Simulation summary

Calculations on Mo2O3 (R-3c) (transition: Néel) with HSE06 fit to orders, Monte Carlo yield a Néel temperature TN from a fit to HSE06 energies of magnetic orderings of 1087 K.

With HSE06 fit to orders, Monte Carlo, we obtain for Fe2O3 (Pmma) (couplings: orders-hse06, transition: Néel, kelvin: 300) (remark: classical, and 1120 K with the quantum factor) a Néel temperature TN from a fit to HSE06 energies of magnetic orderings of 799 K. Experimentally, Fe2O3 (hematite (α), R-3c) has a Néel temperature of 955 K (weakly ferrimagnetic above 260 K).

Calculations on NiCuO2 (I41/amd) (transition: Néel) with HSE06 fit to orders, Monte Carlo yield a Néel temperature TN from a fit to HSE06 energies of magnetic orderings of 246 K.

With HSE06 fit to orders, Monte Carlo, we obtain for Li15Mn4O(PO4)3P4 (P-42m) (transition: Néel) a Néel temperature TN from a fit to HSE06 energies of magnetic orderings of 380 K.

With HSE06 fit to orders, Monte Carlo, we obtain for FeCuTmSrO5 (P4mm) (couplings: orders-hse06, transition: Néel, kelvin: 300) (remark: classical, and 765 K with the quantum factor) a Néel temperature TN from a fit to HSE06 energies of magnetic orderings of 344 K.

Calculations on low-temperature orthorhombic CuLa2O4 (transition: Néel) with HSE06 fit to orders, Monte Carlo yield a Néel temperature TN from a fit to HSE06 energies of magnetic orderings of 211 K. Experimentally, it has a Néel temperature of 310 K (orthorhombic, approximate).

With HSE06 fit to orders, Monte Carlo, we obtain for TcTiO4 (I41md) (transition: Néel) a Néel temperature TN from a fit to HSE06 energies of magnetic orderings of 101 K.

Calculations on CoF3 (C2/c) with HSE06 fit to orders, Monte Carlo (remark: classical, and 475 K with the quantum factor) yield a Néel temperature TN from a fit to HSE06 energies of magnetic orderings of 317 K. When CoF3 (R-3c) is measured, the Néel temperature is 460 K.

With HSE06 fit to orders, Monte Carlo, we obtain for Ruddlesden–Popper FeSr2O3F (remark: classical, and 431 K with the quantum factor) a Néel temperature TN from a fit to HSE06 energies of magnetic orderings of 308 K. When FeSr2O3F (K2NiF4 type) is measured, the Néel temperature is 358 K.

With HSE06 fit to orders, Monte Carlo, we obtain for V3O4 (I41md) (transition: Néel) a Néel temperature TN from a fit to HSE06 energies of magnetic orderings of 319 K.

Calculations on BeCuO2 (P42/mmc) (transition: Néel) with HSE06 fit to orders, Monte Carlo yield a Néel temperature TN from a fit to HSE06 energies of magnetic orderings of 29 K.

With HSE06 fit to orders, Monte Carlo, we obtain for VMgO2 (I41/amd) (transition: Néel) a Néel temperature TN from a fit to HSE06 energies of magnetic orderings of 339 K.